First-principles data

Formula & Space group & Case & Method & Result & lab value \\
\hline
Hf1 N5 Ti4 & I4/m & - & PBE & lattice constant a 6.825 angstrom; unit-cell parameter c 4.329 angstrom & - \\
Ni1 Pd1 & P-3m1 & - & PBE & lattice constant a 2.681 angstrom; unit-cell parameter c 12.85 angstrom & - \\
Co3 Mn3 Sn2 & Amm2 & Ti incorporated on the Mn sublattice (site 1 of 2), with 8.33% titanium & PBE & lattice constant a 4.345 angstrom; b-axis lattice constant 5.596 angstrom; unit-cell parameter c 9.227 angstrom; mean dopant–neighbour distance over the 12 closest atoms 2.744 angstrom; atomic volume change ΔΩ/Ω$_0$ 1.334 % & - \\
La1 O8 Ta1 Ti2 & I-4m2 & - & PBE & lattice constant a 7.102 angstrom; unit-cell parameter c 6.392 angstrom; ρ 5.600 g/cc; mean nearest-neighbor separation 1.898 angstrom; min. internuclear distance 1.823 angstrom & - \\
rock-salt PbSe & Fm-3m & - & PBE & lattice constant a 6.213 angstrom & a = 6.14 Å (cubic) \\
schreibersite (Fe$_3$P) & - & - & PBE & lattice constant a 9.044 angstrom; unit-cell parameter c 4.373 angstrom & a = 9.104, c = 4.463 Å (tetragonal Ni3P-type, powder, 300 K, X-ray diffraction) \\
La1 Si2 Ti1 & Pmc2$_1$ & - & PBE & lattice constant a 3.731 angstrom; b-axis lattice constant 6.303 angstrom; unit-cell parameter c 7.230 angstrom; ρ 4.745 g/cc; mean nearest-neighbor separation 2.617 angstrom; min. internuclear distance 2.403 angstrom & - \\
Ti3CN2 & P-3m1 & S substituting for N, 1 in 8 & PBE & lattice constant a 3.073 angstrom; unit-cell parameter c 7.519 angstrom; mean dopant–neighbour distance over the 6 closest atoms 2.348 angstrom; atomic volume change ΔΩ/Ω$_0$ 4.693 % & - \\
Heusler Co2MnGa & Fm-3m & Ti substituting for Mn, 1 in 8 & PBEsol & lattice constant a 5.649 angstrom; mean dopant–neighbour distance over the 8 closest atoms 2.461 angstrom; atomic volume change ΔΩ/Ω$_0$ 0.862 % & - \\
N2 Ti1 Zr1 & P-6m2 & - & PBEsol & lattice constant a 3.046 angstrom; unit-cell parameter c 5.252 angstrom; ρ 6.574 g/cc; mean nearest-neighbor separation 2.175 angstrom; min. internuclear distance 2.154 angstrom & - \\
Ge1 Ni1 & Pmmn & - & PBE & lattice constant a 3.288 angstrom; b-axis lattice constant 3.344 angstrom; unit-cell parameter c 4.863 angstrom; ρ 8.158 g/cc; mean nearest-neighbor separation 2.382 angstrom; min. internuclear distance 2.382 angstrom & - \\
Sn2Si4C5Ge & Cm & - & r2SCAN & lattice constant a 17.75 angstrom; b-axis lattice constant 3.245 angstrom; unit-cell parameter c 5.968 angstrom; β angle of the conventional unit cell 109.3 deg & - \\
Nb1 S4 W1 & P-6m2 & Cl incorporated on the S sublattice (next to 3 Nb), with 6.25% chlorine & PBE+D3(BJ) & lattice constant a 3.220 angstrom; unit-cell parameter c 12.05 angstrom; mean dopant–neighbour distance over the 3 closest atoms 2.531 angstrom; atomic volume change ΔΩ/Ω$_0$ 0.253 % & - \\
Pb2 Se1 Te1 & R-3m & - & PBEsol & lattice constant a 4.431 angstrom; unit-cell parameter c 21.69 angstrom & - \\
Cl1 Li1 & R-3m & S incorporated on the Cl sublattice, doped with 12.5% sulfur and biaxially strained by +1% in the (111) plane & PBEsol & lattice constant a 3.614 angstrom; mean dopant–neighbour distance over the 6 closest atoms 2.546 angstrom & - \\
zinc-blende InN & - & - & PBE & lattice constant a 5.052 angstrom; ρ 6.637 g/cc; mean nearest-neighbor separation 2.188 angstrom; min. internuclear distance 2.188 angstrom & a = 4.98 Å (cubic, 300 K), density 6.97 g/cm³ (cubic, X-ray) \\
Mo1 S1 Te1 & R3m & - & PBE+D3(BJ) & lattice constant a 3.326 angstrom; unit-cell parameter c 19.12 angstrom; ρ 6.950 g/cc; mean nearest-neighbor separation 2.516 angstrom; average layer-to-layer distance 6.374 angstrom & - \\
Cd1 Li1 Pt6 & P4/mmm & - & PBEsol & lattice constant a 3.905 angstrom; unit-cell parameter c 7.813 angstrom; ρ 17.97 g/cc; mean nearest-neighbor separation 2.715 angstrom; average distance from Pt to its 12 nearest neighbors 2.762 angstrom & - \\
WVS4 & Pmmn & - & rev-vdW-DF2 & lattice constant a 3.166 angstrom; b-axis lattice constant 12.05 angstrom; unit-cell parameter c 5.496 angstrom; ρ 5.747 g/cc; mean nearest-neighbor separation 2.366 angstrom; average layer-to-layer distance 6.027 angstrom & - \\
Sr2PdO3 & Immm & - & r2SCAN & lattice constant a 3.540 angstrom; b-axis lattice constant 4.005 angstrom; unit-cell parameter c 12.82 angstrom; ρ 6.022 g/cc; mean nearest-neighbor separation 2.176 angstrom; min. internuclear distance 2.002 angstrom & a = 3.534, b = 3.982, c = 12.841 Å (single crystal, 296 K, single-crystal X-ray diffraction, on the paper's own axes), density 6.06 g/cm³ (X-ray density, X-ray powder diffraction) \\
Ag1 Cu1 La1 & P-6m2 & - & PBE & lattice constant a 4.577 angstrom; unit-cell parameter c 3.832 angstrom; ρ 7.413 g/cc; mean nearest-neighbor separation 2.850 angstrom; min. internuclear distance 2.643 angstrom & - \\
TiSnSe4 & P2/m & - & PBE+D3(BJ) & lattice constant a 5.822 angstrom; b-axis lattice constant 3.642 angstrom; unit-cell parameter c 6.606 angstrom; ρ 5.719 g/cc; mean nearest-neighbor separation 2.596 angstrom; β angle of the conventional unit cell 90.31 deg & - \\
TiIrO4 & P21/c & - & PBEsol & lattice constant a 5.525 angstrom; b-axis lattice constant 4.614 angstrom; unit-cell parameter c 5.457 angstrom; ρ 7.999 g/cc; mean nearest-neighbor separation 1.943 angstrom; β angle of the conventional unit cell 114.8 deg & - \\
B-Ta$_2$O$_5$ & C2/c & N incorporated on the O sublattice (site 1 of 3), with 5% nitrogen & r2SCAN & lattice constant a 12.92 angstrom; b-axis lattice constant 4.875 angstrom; unit-cell parameter c 5.545 angstrom; mean dopant–neighbour distance over the 2 closest atoms 1.982 angstrom; atomic volume change ΔΩ/Ω$_0$ 0.782 % & - \\